Calculated properties

According to LDA (VWN), the strontium gold hydride SrAuH3 [R3m] has a theoretical smallest direct gap of 1.974 eV.

At the DD-RSH-CAM+SOC level, barium fluoride (BaF2) [P-62m] shows a theoretical smallest direct gap of 11.79 eV. Experimentally, BaF2 (Fm-3m) has a smallest direct gap of 11.0 eV (far-UV reflectance).

According to rVV10, mercury(II) fluoride (HgF2) [Pnma] (+3% uniaxial strain along [100]) has a theoretical smallest direct gap of 0.604 eV.

According to PBEsol+U, the magnesium cadmium zinc oxide MgCdZnO3 [P-3m1] (-2% uniaxial strain along [0001]) has a theoretical smallest direct gap of 1.314 eV.

At the PBEsol level, the magnesium zinc oxide MgZnO2 [P-4m2] (at 3 GPa) shows a theoretical smallest direct gap of 1.949 eV. As measured, MgZnO2 (alloy, P63mc) has a band gap of 4.5 eV (film).

According to r2SCAN+D3(BJ), Ga3Al3TeSe2S3 [P31m] (+2% biaxial strain in the (0001) plane) has a theoretical smallest direct gap of 1.648 eV.

According to HSE06+D3(BJ), Ga4TeSeS2 [Cm] (+2% biaxial strain in the (100) plane) has a theoretical smallest direct gap of 1.237 eV, an energy relative to the unstrained cell of 7.026 meV/atom and a mean in-plane stress, positive in tension of 2.281 GPa.

According to HSE06, CdZn3Se3Te [R3m] has a theoretical smallest direct gap of 1.444 eV.

According to HSE06, K2Mg2PSb [P4mm] has a theoretical smallest direct gap of 1.928 eV.

At the evGW@r2SCAN level, cubic perovskite YAlO3 [Pm-3m] shows a theoretical smallest direct gap of 6.240 eV.

According to r2SCAN, magnesium cyanamide (MgCN2) [R-3m] has a theoretical smallest direct gap of 5.230 eV.

At the evGW0@r2SCAN level, the magnesium cadmium oxide MgCdO2 [I-42d] (at 12 GPa) shows a theoretical smallest direct gap of 3.281 eV.

According to r2SCAN, SrMgSbH [P3m1] has a theoretical smallest direct gap of 2.640 eV.

At the HSE06 level, the lead zinc selenide Pb3ZnSe4 [I-42m] (on the lattice of Hg3ZnSe4) shows a theoretical smallest direct gap of 0.348 eV.

According to r2SCANh, the aluminum indium nitride AlInN2 [P-4m2] (+3% uniaxial strain along [100], other dimensions held) has a theoretical smallest direct gap of 1.953 eV. In the lab, Al0.5In0.5N (alloy, wurtzite, P63mc) shows an optical gap of 2.56 eV (film, sputtered on sapphire, degenerate n-type 10^20-10^21 cm-3, Burstein-Moss shifted).

At the DD-r2SCANH level, AlGeO3 [P-31m] (at 2.5 GPa) shows a theoretical smallest direct gap of 6.681 eV.

At the revPBE0 level, the cesium telluride CsTe [Pbam] shows a theoretical smallest direct gap of 2.650 eV.

At the MS2 level, the cesium zinc antimonide CsZnSb [P6_3/mmc] shows a theoretical smallest direct gap of 0.522 eV.

According to PBEsol+D3, the lithium copper oxide LiCu3O2 [P2] has a theoretical smallest direct gap of 1.090 eV.

According to HSE06, H2Ba2SOI2 [Cm] has a theoretical smallest direct gap of 4.544 eV.

According to PBEsol, stannite Ag2ZnGeS4 has a theoretical smallest direct gap of 0.461 eV. In experiments on Ag2ZnGeS4 (I-42m), the band gap is 2.5 eV (tetragonal).

At the WC level, barium aluminum niobate (Ba2AlNbO6) [Fm-3m] shows a theoretical smallest direct gap of 3.045 eV.

According to HSE06, Ba2In2O5 [I-42m] has a theoretical smallest direct gap of 3.317 eV. When Ba2In2O5 (Ima2) is measured, the optical gap is 2.94 eV (at an unstated temperature, by diffuse reflectance spectroscopy, on a polycrystal).

At the HSE06 level, ScAlCO [R-3m] shows a theoretical smallest direct gap of 2.444 eV.